1T-NbSe2, ε_[1-100] = -0.75%, uniaxial; GFN1-xTB (tight binding); wavenumber of the lowest-lying optical phonon at the Brillouin zone centre (negative if imaginary): 103.1 cm⁻¹
tetragonal Ag3Ba2LiY2 (I4mm), ε_[001] = -0.5%, uniaxial; SOGGA11; volume: 31.1 Å³/atom
SC16 GaAs (Pa-3), +2.25% biaxial strain in the (111) plane; GFN1-xTB (tight binding); volume: 22.7 Å³/atom; vs experiment: unstrained GaAs (F-43m): volume = 22.59 Å³/atom (diffraction)
monoclinic HfS2Se4TiZr (Cm); rVV10 (remark: doubtful: the cell and its end members may not have kept one structure); mixing enthalpy with respect to Cm HfZrTiS6 and Cm HfZrTiSe6: -4.650 meV/atom
tetragonal Ge3RhSr (I4mm), at 5 gigapascals; DFT-HSE06; wavenumber of the lowest-lying optical phonon at the Brillouin zone centre (negative if imaginary): 108.8 cm⁻¹
monoclinic AuInSn (P2/m); BEEF-vdW; volume: 25.4 Å³/atom
cubic FeMnNbSn (F-43m); DFT-r2SCAN; formation energy per atom: 0.10 eV/atom
hexagonal KNbS2 (P-6m2); DFT (LDA); volume: 18.9 Å³/atom; vs experiment: KNbS2 (P63/mmc): volume = 19.65 Å³/atom (diffraction)
tetragonal As4Ge2MgZn (I-4); rev-vdW-DF2; volume: 24.2 Å³/atom
Y3PdZn3Si2 (P-62m); PET-OMat-S (machine-learned potential); formation energy per atom: -0.71 eV/atom
trigonal MoS5Se3W3 (P3m1), ε_[11-20] = -0.8%, uniaxial; r2SCAN+D3(BJ) (remark: without LO-TO splitting); highest phonon wavenumber at q = 0 (without LO–TO splitting): 469 cm⁻¹
hexagonal C2N2Nb3Ta (P-6m2); DFT-PBEsol; B_0: 330 GPa
orthorhombic P2ScY2Zr (Immm), +1.6% (001) biaxial strain, out-of-plane dimension fixed; DFT-PBEsol; wavenumber of the lowest-lying optical phonon at the Brillouin zone centre (negative if imaginary): 118.3 cm⁻¹
D022 VAl3 (I4/mmm), +6.75% shear strain between [100] and [001]; rVV10; D(E) averaged from about 0.2 eV below to about 0.2 eV above E_F: 0.253 states/eV per atom; average electron speed at the Fermi level: 1.986 10⁵ m/s; energy relative to the unstrained structure: 22.29 meV/atom; σ_shear: 7.204 GPa
Cs3Nb2BiO9 (P-3m1); optB88-vdW; computed band gap E_g: 0.00 eV
tetragonal Cu4S4Zr (I-42m); DFT-PBEsol; hole effective mass (harmonic mean over directions): 1.629 mₑ; Hill shear modulus: 37.39 GPa; Hill-averaged Young's modulus: 98.28 GPa; elastic stiffness coefficient c11: 142.1 GPa; elastic stiffness coefficient c12: 56.25 GPa